Simulation summary

1. Cu₃CrSe₄ (P4̄3m, no. 215): r²SCAN (remark: without LO-TO splitting) highest Γ-point phonon frequency 323 cm^-1
2. β-Ni₂As₂O₇: r2SCAN+U (remark: has imaginary modes; without LO-TO splitting) highest Γ-point phonon frequency 1030 cm^-1
3. TaO2F (Cc): r²SCAN (remark: without LO-TO splitting) highest Γ-point phonon frequency 1041 cm^-1
4. YZrO₃ (C2, no. 5): r²SCAN (remark: without LO-TO splitting) highest Γ-point phonon frequency 622 cm^-1
5. CaSO₄ (P6₂22, no. 180): r²SCAN (remark: without LO-TO splitting) highest Γ-point phonon frequency 1173 cm^-1; vs measured: CaSO4 (Cmcm): highest zone-centre phonon = 1160 cm⁻¹ (Raman)
6. Y₃Fe₂Ga₃O₁₂ garnet: r2SCAN+U (remark: without LO-TO splitting) highest Γ-point phonon frequency 738 cm^-1
7. YTa₃O₉ (P2₁/m, no. 11): r²SCAN (remark: has imaginary modes; without LO-TO splitting) highest Γ-point phonon frequency 961 cm^-1
8. ordered In₀.₇₅Al₀.₂₅Sb (P4̄3m, no. 215): r2SCAN+rVV10 (remark: without LO-TO splitting) highest Γ-point phonon frequency 296 cm^-1